When MnNi2SnS6 [Cm] (+1.5% biaxial strain in the (001) plane) is calculated with rev-vdW-DF2, the average volume per atom is 17.3 Å³ per atom.
We ran AM05 on thortveitite-type manganous pyrophosphate (ε_biax = -0.5% in the (100) plane) and found that its average volume per atom is 11.3 Å³ per atom. When unstrained Mn2P2O7 (C2/m) is measured, the volume is 11.45 Å³/atom (diffraction).
We ran PET-OMAD-S (machine-learned potential) on Sn3Ge4Si5 [P3m1] (-1.5% biaxial strain in the (0001) plane) and found that its average volume per atom is 23.6 Å³ per atom.
When MgS [P63mc] is calculated with PBEsol, the average volume per atom is 22.5 Å³ per atom. As measured, MgS (Fm-3m) has a volume of 17.61 Å³/atom (diffraction).
When scandium tantalate (ScTaO4) [P-4m2] (pressurized to 3 GPa) is calculated with PBEsol, the average volume per atom is 10.2 Å³ per atom.
When Zn6O4SeS [P-3m1] is calculated with PBEsol, the average volume per atom is 12.0 Å³ per atom.
When SrHfO3 [Pnma] is calculated with PET-OMat-S (machine-learned potential), the average volume per atom is 13.9 Å³ per atom.
When RhCuAl2 [P4/mmm] (ε_biax = +2% in the (001) plane) is calculated with PET-OMAD-S (machine-learned potential), the average volume per atom is 13.1 Å³ per atom.
We ran PET-OMat-S (machine-learned potential) on manganese(II) telluride (MnTe) [P6_3/mmc] (remark: doubtful: it relaxed to a cell whose proportions differ from the given one's by over 8%) and found that its average volume per atom is 23.3 Å³ per atom. In the lab, MnTe (Fm-3m) shows a volume of 26.73 Å³/atom (diffraction).
We ran PET-OMAD-S (machine-learned potential) on zinc-blende ZrC [F-43m] and found that its average volume per atom is 16.1 Å³ per atom. In experiments on ZrC (Fm-3m), the volume is 12.98 Å³/atom (298 K, diffraction).
When gahnite (zinc aluminate) (ε_biax = +1.2% in the (001) plane) is calculated with SevenNet-0 (machine-learned potential), the average volume per atom is 9.9 Å³ per atom. In the lab, unstrained ZnAl2O4 (Fd-3m) shows a volume of 9.44 Å³/atom (diffraction).
We ran spline MEAM (force field) on body-centered cubic tungsten (ε_biax = -1% in the (001) plane) and found that its average volume per atom is 16.0 Å³ per atom. When unstrained W (Im-3m) is measured, the volume is 15.85 Å³/atom (diffraction).
When Ir2CoNi5Si8 [Pm] is calculated with GFN1-xTB (tight binding) (remark: doubtful: it relaxed to a cell whose proportions differ from the given one's by over 8%), the average volume per atom is 14.0 Å³ per atom.
When Co2SSb2O [Pm] (ε_biax = +1.5% in the (010) plane) is calculated with PBE, the average volume per atom is 16.3 Å³ per atom.
When YHg [Pm-3m] is calculated with LAK, the average volume per atom is 26.8 Å³ per atom. When it is measured, the volume is 24.96 Å³/atom (diffraction).
When Sr2RuSnO6 [I4/m] (ε_biax = -1% in the (100) plane) is calculated with MACE-MPA-0 (machine-learned potential) (remark: not the ground state), the average volume per atom is 13.1 Å³ per atom.